{"formula": "InAgGeTe4(001) surface", "sg": "I-4", "xc": "DFT-r2SCAN", "surface formation energy [J m-2]": 0.30}
{"formula": "MgTiF6", "sg": "R-3", "case": "temperature: 300", "xc": "DFT-r2SCAN", "r2SCAN Boltzmann-transport lattice thermal conductivity κ_l along the best-conducting direction at 300 K [W m-1 K-1]": 4.90, "direction-averaged phonon thermal conductivity of the isotopically pure crystal at 300 K from the Boltzmann transport equation with r2SCAN [W m-1 K-1]": 4.17, "r2SCAN BTE 4ph share of heat-carrying phonon scattering at T = 300 K [%]": 20.6, "phonon mean-free-path at a normalised accumulated thermal conductivity of 0.5 at 300 K (Peierls–Boltzmann equation, r²SCAN) [nm]": 4.7, "r2SCAN phonon thermal conductivity in the a direction at 300 K from Boltzmann transport theory [W m-1 K-1]": 3.78, "κ_lat,b (300 K, BTE, r2SCAN) [W m-1 K-1]": 3.78}
{"formula": "CuAu-type InAgS2", "xc": "r²SCAN+rVV10", "mean atomic volume [Å³/atom]": 24.2, "observed": "InAgS2 (R-3m): volume 19.76 Å³/atom (diffraction)"}
{"formula": "ordered Mg0.5Zn0.5S", "sg": "P3m1", "xc": "DFT-HSE06", "net magnetic moment μ [μ_B/atom]": 0.00}
{"formula": "CoPt", "sg": "Pmma", "case": "(001) surface", "xc": "DFT-r2SCAN", "surface formation energy [J m-2]": 1.77}
{"formula": "zinc indium sulfide ZnIn2S4", "sg": "R3m", "xc": "DFT-HSE06", "computed energy band gap [eV]": 1.08, "observed": "ZnIn2S4 (phase not stated): band gap 2.2 eV"}
{"formula": "zinc zirconium titanium nitride Zn3ZrTi2N6", "sg": "Cc", "xc": "r²SCANh", "optical permittivity ε_opt": 6.76, "lowest optical phonon frequency ω_opt(Γ) [cm-1]": 102, "highest Γ-point phonon frequency including LO–TO splitting [cm-1]": 807}
{"formula": "eta-Sn4Au(111) surface", "sg": "Ccce", "xc": "DFT-r2SCAN", "work function [eV]": 4.22}